Computed values

Q: What does r²SCANh give for a vanadium substitutional on Os in OsCl4 [Cmmm, orthorhombic] (1-in-6 replacement)?
A: The computed width of the largest electronic gap close to EF is 1.276 eV, the computed HOMO-LUMO gap is 1.276 eV, the M_tot per cell is 1 μ_B and the largest on-site spin moment is 1.245 μ_B.

Q: What does HISS give for a neutral O interstitial in HfTi2SnS8 [P3m1] (36-atom cell) (remark: doubtful: the cells may differ in a second way, such as a distortion that only some of them made, so their differences needn't come from the stated change)?
A: The computed width of the largest electronic gap close to EF is 1.808 eV and the computed HOMO-LUMO gap is 1.808 eV.

Q: What does HSE06+D3(BJ) give for a Se substitutional on Sn (Se_Sn) (site 2 of 2) in SnS2 [R-3m, rhombohedral] (1-in-12 replacement)?
A: The computed width of the largest electronic gap close to EF is 1.804 eV and the computed HOMO-LUMO gap is 1.804 eV.
In the lab, undoped SnS2 (2H) shows a band gap of 2.18 eV.

Task: estimate the HSE06 result for neutral Cu in an interstitial position (Cu_i) in In2AlN3 [R3, rhombohedral] (periodic cell with 24 atoms).
Answer: computed width of the largest electronic gap close to EF 1.354 eV and computed HOMO-LUMO gap 0.000 eV

Q: What does r²SCAN give for a neutral missing Ga atom (v_Ga) (next to 3 As and 1 P) in InGa5P3As3 [Pmm2, orthorhombic] (periodic cell with 24 atoms)?
A: The computed width of the largest electronic gap close to EF is 0.817 eV and the computed HOMO-LUMO gap is 0.000 eV.

Q: What does r²SCAN give for Rb substituting for K in FrKCl2 [R-3m] (1 in 7)?
A: The computed width of the largest electronic gap close to EF is 5.110 eV and the computed HOMO-LUMO gap is 5.110 eV.

Task: estimate the LDA result for Sc6ZnGeN8 [P-42m, tetragonal].
Answer: computed width of the largest electronic gap close to EF 1.801 eV and computed HOMO-LUMO gap 1.801 eV

Q: What does DD-r²SCANH give for B4P2AsSb [P-4m2, tetragonal]?
A: The computed width of the largest electronic gap close to EF is 1.363 eV and the computed HOMO-LUMO gap is 1.363 eV.

Task: estimate the HSE06 result for La substituting for Lu in zircon-type LuVO4 [I41/amd] (1 in 6).
Answer: computed width of the largest electronic gap close to EF 4.578 eV and computed HOMO-LUMO gap 4.578 eV
Experiment gives undoped LuVO4 (I41/amd) a band gap of 3.79 eV (normal-incidence reflectance maximum).

Q: What does r²SCAN+D3(BJ) give for an O substitutional on S (O_S) in Cs4SSe [R-3m, rhombohedral] (1-in-4 replacement)?
A: The computed width of the largest electronic gap close to EF is 1.797 eV and the computed HOMO-LUMO gap is 1.797 eV.

Task: estimate the r²SCAN result for RbK3Ag2Sb2 [Pm, monoclinic].
Answer: computed width of the largest electronic gap close to EF 1.410 eV and computed HOMO-LUMO gap 1.410 eV

Task: estimate the mTASK result for Br substituting for As in zinc-blende AlAs (1 in 27).
Answer: computed width of the largest electronic gap close to EF 2.575 eV and computed HOMO-LUMO gap 0.264 eV
In the lab, undoped AlAs (zinc blende, F-43m) shows a band gap of 2.2 eV (300 K).